According to DFT (r2SCAN), HfSnSi2O8 (P2) (+1% biaxial strain in the (010) plane) has a volume of 11 Å³ per atom. At the HSE06@PBE level, BaHCl (#129) shows a theoretical band gap of 4.6 eV. At the RPBE level, LaTiO3 (#167) shows a density of states within about 0.2 eV of the Fermi level of 0.457 states/eV per atom. According to MACE-MPA-0 (machine-learned potential), RuRhCo8 (#156) (uniaxially strained by -1% along [11-20]) has a volume of 12 Å³ per atom. According to rev-vdW-DF2, Hf3S4Se2 (P-3m1) (+1.5% shear strain between [0001] and [1-100]) has an energy relative to the unstrained cell of 0.185 meV/atom and a shear stress of 0.178 GPa. At the DFT (PBEsol) level, Ti4Co7Ge6 (#229) ([111] axis strained by +2%, remaining dimensions unchanged) shows a mean distance to the nearest neighbour of 2.437 Å, a shortest distance from Ti to its first shell of neighbours of 2.670 Å and a longest distance from Ti to its first shell of neighbours of 2.763 Å. At the PW91 level, Y3Sc2InN6 (#10) (uniaxially strained by -1.5% along [100]) shows a hole mass (harmonic mean over directions) of 0.483 m_e. According to revPBE, La2YAlO6 (Amm2) has a volume of 15 Å³ per atom. According to DFT (r2SCAN), HfSn3O8 (#111) has an electron effective mass of 0.26 electron masses. At the DFT (r2SCAN) level, Fe3PtNi3 (#160) shows a theoretical band gap of 0.0 eV. At the DFT (PBEsol) level, Ce2TiO6 (#164) (in the Ce2ZrO6 lattice) shows a mean distance to the nearest neighbour of 2.190 Å and a mean distance from the Ti site to its 8 nearest neighbours of 2.173 Å. At the DFT (PBE) level, In2GaAl3N6 (#8) (+0.75% equibiaxial strain in (001)) shows an electron effective mass of 0.18 electron masses. According to DFT (LDA), Co3NiSi4 (#146) (remark: doubtful: it includes the strain energy of another functional's geometry) has a formation energy of -0.7 eV per atom. According to GFN1-xTB (tight binding), SiC (#194) has an energy relative to the Imm2 structure of 392.6 meV/atom. According to PBE0@PBE, CdZn3O4 (Cm) (+1.2% biaxial strain in the (001) plane) has a theoretical band gap of 2.7 eV. In the lab, CdZn3O4 (alloy, P63mc) shows a band gap of 2.46 eV (film, near-band-edge luminescence). At the GFN1-xTB (tight binding) level, Si3Ge2Sn (#44) (+1% equibiaxial strain in (001)) shows an energy relative to the unstrained cell of 1.551 meV/atom and a mean in-plane stress, positive in tension of 1.013 GPa. At the DFT (r2SCAN) level, NbVN2 (#44) shows a density of states within about 0.2 eV of the Fermi level of 0.116 states/eV per atom. At the DFT (PBE) level, BaSrHfTiO6 (#129) (-2.25% equibiaxial strain in (001)) shows a volume of 13 Å³ per atom. According to GFN1-xTB (tight binding), HfTi2V3N6 (#12) (uniaxially strained by +2% along [001]) (remark: doubtful: it relaxed to a cell whose proportions differ from the given one's by over 8%) has an energy relative to the unstrained cell of 2.800 meV/atom and a uniaxial stress, positive in tension of 4.815 GPa. According to vdW-DF, Hf2N2O (#36) has a formation energy of -2.3 eV per atom. At the PBE+D3(BJ) level, WReS4 (#8) shows a density of states within about 0.2 eV of the Fermi level of 0.434 states/eV per atom. At the DFT (LDA) level, Ta2NbN3 (#8) shows a volume of 10 Å³ per atom. At the DFT (LDA) level, Sr2CoVO6 (#123) shows a magnetic moment of 0.2 μB per atom. According to DFT (PBE), GaAl6As7 (#160) (shear strain of +1.12% between the [0001] and [1-100] directions) has a theoretical smallest direct gap of 1.181 eV. According to revTPSS, Al3SbP2 (Cc) (remark: doubtful) has a hole mass (harmonic mean over directions) of 0.473 m_e. According to DFT (LDA), MgCdSnGeO6 (#146) has a hole mass (harmonic mean over directions) of 1.968 m_e. According to PET-OMat-S (machine-learned potential), In3Ga2P5 (#160) (uniaxially strained by -1.5% along [11-20]) has an energy relative to the unstrained cell of 1.683 meV/atom and a uniaxial stress, positive in tension of -1.471 GPa. At the DFT (LDA) level, CSi5 (#119) shows a density of states within about 0.2 eV of the Fermi level of 0.061 states/eV per atom. According to DFT (LDA), moncheite (PtTe2) has a resistivity times mean free path, ρλ (in the basal plane) of 13.98 10⁻¹⁶ Ω m² and a resistivity times mean free path, ρλ (along c) of 16.73 10⁻¹⁶ Ω m². At the DFT (LDA) level, Tl2Cu2Cl3Br3 (#8) shows a volume of 22 Å³ per atom. According to DFT (PBE), InAg3O2 (#166) has a density of states at the Fermi level of 0.081 states/eV per atom, a shear modulus (Hill average) of 4.85 GPa, a Young's modulus (Hill average) of 14.02 GPa, an elastic constant C11 of 45.59 GPa, an elastic constant C12 of 34.36 GPa and an elastic constant C13 of 45.41 GPa. At the HSE06@PBE level, GaAlN2 (#156) (uniaxially strained by -1.5% along [1-100]) shows a theoretical band gap of 4.2 eV.